* WSiP₃ (space group P-3m1): hybrid DFT (HSE06) computed direct gap Eg^dir 1.00 eV
* NdTiTaO₆ (space group C2): r²SCANh (remark: 4f levels left out) computed direct gap Eg^dir 4.99 eV
* hexagonal dilithium peroxide (space group P6₃/mmc): hybrid DFT (HSE06) computed direct gap Eg^dir 4.45 eV [experiment: optical gap = 3.0 eV (powder, 295 K, UV/Vis diffuse reflectance)]
* CaDyTiNbO₄N₂ (space group Pc): hybrid DFT (HSE06) (remark: 4f levels left out) computed direct gap Eg^dir 2.64 eV